Computed values

formula  space group  system  functional  remark  highest optical phonon frequency at Γ [cm^-1]  lab value
hexagonal ScCuSi  P63/mmc  -1.6% equibiaxial strain in (0001)  r2SCAN meta-GGA  without LO-TO splitting  385  -
rhombohedral InAl4SbAs4  R3m  +1% biaxial strain parallel to (11-20), zero out-of-plane strain  r2SCAN meta-GGA  without LO-TO splitting  371  -
orthorhombic La2NiSb  Amm2  keeping the Sc2NiSb lattice  HSE06 hybrid DFT  without LO-TO splitting  298  -
Ti2MoCu  Fm-3m  -  GGA-PBEsol  without LO-TO splitting  257  -
tetragonal ScGeTe  P4/nmm  -  GGA-PBEsol  without LO-TO splitting  228  -
rhombohedral carbon  R-3m  +2.4% strain applied along the [0001] axis  rVV10  doubtful: the k-mesh, or the interpolation on it, may be too coarse; without LO-TO splitting  1551  unstrained C (diamond, Fd-3m): highest zone-centre phonon 1332 cm⁻¹ (single crystal, T2g, Raman)
LaRuNi  Imma  -  PET-OMat-S (machine-learned potential)  without LO-TO splitting  225  -
tetragonal Mg5S3Te2  I-4m2  -  GGA-PBEsol  without LO-TO splitting  345  -
tetragonal K2GeCl6  I4/m  shear strain of +3% between the [100] and [001] directions  r2SCAN meta-GGA  without LO-TO splitting  315  -
cubic Rb2NbMnF6  Fm-3m  -  r2SCAN meta-GGA  without LO-TO splitting  501  -
orthorhombic MoAl  Pmma  -  MACE-MPA-0 (machine-learned potential)  without LO-TO splitting  287  -
Pb4Cd2SeTe5  P3m1  -  PET-OMat-S (machine-learned potential)  without LO-TO splitting  128  -
Cu2O  Pn-3m  +4.5% shear strain between [110] and [001]  GGA-PBEsol  without LO-TO splitting  658  unstrained Cu2O (cuprite, Pn-3m): highest zone-centre phonon 605 cm⁻¹ (single crystal, infrared reflectance with Kramers-Kronig transformation)
tetragonal CaVNiAs2  I-4m2  -  GGA-PBEsol  without LO-TO splitting  329  -
rhombohedral Al4NP2As  R3m  at p = 6 GPa  CHGNet 0.3.0 (machine-learned potential)  doubtful: it relaxed to a cell whose proportions differ from the given one's by over 8%; without LO-TO splitting  537  -
tetragonal Ca4PbTe5  I4/mmm  shear strain of +5.4% between the [100] and [001] directions  PET-OMAD-S (machine-learned potential)  without LO-TO splitting  186  -
tetragonal InGa2AlSb4  I-4  +3% strain applied along the [110] axis  PET-MAD-S 1.6 (machine-learned potential)  without LO-TO splitting  296  -
orthorhombic W3Ru  Immm  -  GGA-PBEsol  without LO-TO splitting  215  -
ZnS2  Pa-3  -  GGA-PBEsol  without LO-TO splitting  490  -
TaPt2Ag  I4/mmm  on the lattice of HfPt2Ag  HSEsol  without LO-TO splitting  178  -
orthorhombic GaAl2NP2  Imm2  at p = 1.5 GPa  GGA-PBEsol  without LO-TO splitting  704  -
tetragonal Mg3Zn2S5  I-4m2  -  r2SCAN meta-GGA  without LO-TO splitting  427  -
Zn3Al2S5Se  R3  -1.5% biaxial strain in the (0001) plane  r2SCAN meta-GGA  without LO-TO splitting  443  -
orthorhombic tin(II) oxide  Pca21  at p = 2 GPa  rVV10  without LO-TO splitting  475  -
rhombohedral NaLaTe2  R-3m  -  r2SCAN meta-GGA  without LO-TO splitting  156  -
open-framework Si (Si24)  Cmcm  +1% biaxial strain in the (010) plane, other dimensions held  SevenNet-0 (machine-learned potential)  without LO-TO splitting  417  unstrained Si (Fd-3m): highest zone-centre phonon 520 cm⁻¹ (Raman scattering)
tetragonal Ti3Zn2Ga  P4/mmm  +0.75% equibiaxial strain in (001)  GGA-PBEsol  without LO-TO splitting  262  -
tetragonal Hf2NbSb  P4/mmm  -  GGA-PBEsol  without LO-TO splitting  204  -
tetragonal CsRb3Se2  P-4m2  -  PET-OMat-S (machine-learned potential)  without LO-TO splitting  99  -
rhombohedral In5As4Sb  R3m  at p = 2 GPa  PET-OMAD-S (machine-learned potential)  without LO-TO splitting  227  -
SiGe3O8  P2/m  -  r2SCAN meta-GGA  without LO-TO splitting  894  -
tetragonal NiCu2In  P4/mmm  -  GGA-PBEsol  without LO-TO splitting  232  -